Measurements on NiSi2 (Fm-3m) find a volume of 13.17 Å³/atom (diffraction). We ran CHGNet 0.3.0 (machine-learned potential) on fluorite-type nickel disilicide and found that its cell volume per atom is 13.1 Å^3/atom.